Ti6Sn2As (P-62m) was studied in r2SCAN meta-GGA, where its V/N equals 17.9 Å³/atom.
CrPd4 (I4/m) was studied in r2SCAN meta-GGA, where its V/N equals 14.8 Å³/atom.
Sm5Zn (C2/m) was studied in r2SCAN meta-GGA, where its V/N equals 30.7 Å³/atom.
Within r2SCAN+rVV10, Tb3Dy2Te6 (C2/m) is found to have a V/N of 30.9 Å³/atom.
Within r2SCAN+rVV10, silver selenide (P2_12_12_1) is found to have a V/N of 19.6 Å³/atom. As measured, Ag2Se (P212121) has a volume of 19.86 Å³/atom (290 K, diffraction).
PbAuO2 (P-1) was studied in vdW-DF3-opt2, where its V/N equals 17.2 Å³/atom.
Within r2SCAN meta-GGA, Ti2VIn (Cmcm) is found to have a V/N of 17.7 Å³/atom.
PdSbTe (P213) was studied in GGA-PBEsol, where its V/N equals 23.2 Å³/atom. In the lab, it shows a volume of 23.27 Å³/atom (diffraction).